Formula	Space group	Functional	Result	expt.
NbRu3Al2	P-3m1	GGA-PBE	near-Fermi-level density of states (DOS, window half-width ≈ 0.2 eV) 0.447 states/eV per atom	-
LaPdPb2	P4/mmm	PET-OMAD-S (machine-learned potential)	ΔE_f -0.45 eV/atom	-
AlB2-type ScB2	P6/mmm	GGA-PBEsol	near-Fermi-level density of states (DOS, window half-width ≈ 0.2 eV) 0.307 states/eV per atom; average band velocity magnitude at E_F 6.080 10⁵ m/s; Hill shear modulus 202.3 GPa; Young's modulus (Voigt–Reuss–Hill average) 454.3 GPa; single-crystal elastic constant C11 512.4 GPa; single-crystal elastic constant C12 50.41 GPa	Young's modulus = 480 GPa (experiment quoted from Levchenko et al.)
WRu2	I4/mmm	PET-MAD-S 1.6 (machine-learned potential)	ΔE_f 0.13 eV/atom	-